How well do first-principles methods describe CsCl-type TiRe?

Lattice constant a: calculated: DFT-PBEsol 3.082 Å; DFT-r2SCAN 3.105 Å | expt.: 3.118 Å (diffraction)
Volume: calculated: vdW-DF3-opt2 14.88 Å³/atom; DFT (LDA) 14.3 Å³/atom; PET-OMAD-S (machine-learned potential) 14.65 Å³/atom; DFT-PBEsol 14.66 Å³/atom; AM05 14.63 Å³/atom; SevenNet-0 (machine-learned potential) 15.17 Å³/atom; DFT-r2SCAN 14.95 Å³/atom; DFT-PBE 15.15 Å³/atom; r²SCAN+SOC 14.98 Å³/atom | expt.: 14.95 Å³/atom (diffraction); 15.16 Å³/atom (diffraction)